First-principles data

HSE12s run on Rh2Cr (I4/mmm) finished: frequency of the lowest Γ-point optical mode (negative values denote imaginary frequencies) = 130.5 cm^-1
PBEsol+SOC run on Ni4Co (R-3m), -1.2% strain applied along the [0001] axis finished: magnetic moment per atom = 0.83 μB/atom
PET-MAD-S 1.6+D3(BJ) (machine-learned potential) run on C6H8O4 (P1), P = 4 GPa finished: average volume per atom = 7.4 Å³/atom; vs observed: C6H8O4 (P1) at ambient pressure: volume 9.21 Å³/atom (293 K, diffraction)
HSE06 hybrid DFT run on Ca4Ti3O10 (I4/mmm), at 5 GPa finished: dilatation ΔV/V = -2.651 %
GFN1-xTB (tight binding) run on Al5As4Sb (I-4) finished: elastic stiffness c44 = 36.06 GPa, VRH Poisson's ratio = 0.331, HV (empirical estimate) = 3.924 GPa, longitudinal sound speed in the polycrystalline material = 4.985 km s⁻¹, vt (polycrystal) = 2.507 km s⁻¹, Debye temperature derived from elastic moduli = 297.2 K
r2SCAN meta-GGA run on NbLuS4 (C2/c) finished: directional harmonic mean hole mass ⟨1/mh*⟩⁻¹ = 0.434 m₀
DFT-LDA run on CoMn2Cr (Fm-3m), under biaxial strain of +2.4% in the (110) plane (remark: doubtful) finished: orbital magnetic moment μL of the most magnetic species = 0.019 Bohr magnetons, E_strain = 15.35 meV/atom, mean in-plane normal stress in the tension-positive convention = 9.197 GPa
optB88-vdW run on SrBa3Ti4O12 (Amm2) (remark: doubtful) finished: directional harmonic mean hole mass ⟨1/mh*⟩⁻¹ = 1.176 m₀
MGGAC run on C3H12AlN (R3m), P = 2 GPa (remark: doubtful) finished: effective mass of electrons = 1.60 m₀
HSE06 hybrid DFT run on SnAg2SrS4 (I222), -2.4% strain applied along the [010] axis finished: computed direct band gap = 2.016 eV
vdW-DF-cx run on C4H10N4O2 (P21/c) finished: computed direct band gap = 4.443 eV
r2SCAN meta-GGA run on Mn3Co5Ni2 (P3m1), on the lattice of Mn3Co5Pd2 finished: spin polarization P close to the Fermi level = -71.69 %
GFN1-xTB (tight binding) run on Ti4O5 (I4/m), +2% strain applied along the [001] axis finished: density of states within about 0.2 eV of the Fermi energy = 2.201 states/eV per atom, E_strain = 0.982 meV/atom, applied uniaxial stress (σ > 0 for tension) = 1.469 GPa
rVV10 run on C16H48Ge4Ga2P2 (P-1) (remark: doubtful) finished: directional harmonic mean hole mass ⟨1/mh*⟩⁻¹ = 3.773 m₀
AK13 run on PbRb2S2 (Ibam) (remark: doubtful) finished: directional harmonic mean hole mass ⟨1/mh*⟩⁻¹ = 5.617 m₀
PET-OMat-S (machine-learned potential) run on Ni6TaGe (P4/mmm) finished: elastic stiffness c44 = 101.8 GPa, VRH Poisson's ratio = 0.313, longitudinal sound speed in the polycrystalline material = 5.376 km s⁻¹, vt (polycrystal) = 2.806 km s⁻¹, Debye temperature derived from elastic moduli = 409.7 K